Q: What does DFT-r2SCAN give for CaPtP6 in C2/m?
A: The volume per atom is 20.8 Å³ per atom.

Q: What does vdW-DF-cx give for Zr3SSe3Te2 in P3m1, #156 ((0001) plane strained biaxially by +1.2%)?
A: The volume per atom is 26.1 Å³ per atom.

Q: What does DFT-r2SCAN give for MgGeSe2 in P4/mmm, #123?
A: The volume per atom is 21.3 Å³ per atom.

In experiments on LuSF (R-3m), the volume is 18.72 Å³/atom (diffraction).
Q: What does PET-OMat-S (machine-learned potential) give for LuSF in R-3m, #166?
A: The volume per atom is 18.4 Å³ per atom.

Task: estimate the PET-OMat-S (machine-learned potential) result for BaAg2P2 in I4/mmm, #139.
Answer: volume per atom 21.8 Å³ per atom

Task: estimate the DFT-r2SCAN result for B7As3Sb4 in R3, #146 ((0001) plane strained biaxially by -3.6%).
Answer: volume per atom 15.1 Å³ per atom

Task: estimate the rVV10 result for CH4P2Se in P2_12_12, #18 (at 0.5 gigapascals).
Answer: volume per atom 15.0 Å³ per atom

Q: What does DFT-PBEsol give for Ta2Al3 in C2/m?
A: The volume per atom is 16.3 Å³ per atom.

Task: estimate the DFT-HSE06 result for CrFeRhGe in F-43m, #216 (remark: doubtful).
Answer: volume per atom 13.3 Å³ per atom

Task: estimate the PET-OMAD-S (machine-learned potential) result for Pt3AgZn2 in P4/mmm, #123.
Answer: volume per atom 14.5 Å³ per atom

Experimentally, Cr3C2 (Pnma) at ambient pressure has a volume of 9.02 Å³/atom (diffraction).
Q: What does MACE-MPA-0 (machine-learned potential) give for Cr3C2 in Pnma (at 3 GPa)?
A: The volume per atom is 8.5 Å³ per atom.

Task: estimate the DFT-PBEsol result for Au4AgGa in Cmmm.
Answer: volume per atom 16.8 Å³ per atom

Q: What does DFT-PBEsol give for La4AgSe7 in C2/m, #12?
A: The volume per atom is 27.3 Å³ per atom.

Experimentally, VSi2 (P6422) has a volume of 12.82 Å³/atom (diffraction).
Task: estimate the DFT-r2SCAN result for VSi2 in Pnma, #62.
Answer: volume per atom 13.4 Å³ per atom

When unstrained LaFeO3 (Pnma) is measured, the volume is 12.11 Å³/atom (diffraction).
Q: What does DFT-PBEsol give for rhombohedral LaFeO3 in R-3c (+2% uniaxial strain along [11-20]) (remark: doubtful)?
A: The volume per atom is 11.2 Å³ per atom.

As measured, unstrained GaAs (F-43m) has a volume of 22.59 Å³/atom (diffraction).
Q: What does DFT-PBEsol give for SC16 GaAs (ε_[111] = -3%, uniaxial)?
A: The volume per atom is 20.4 Å³ per atom.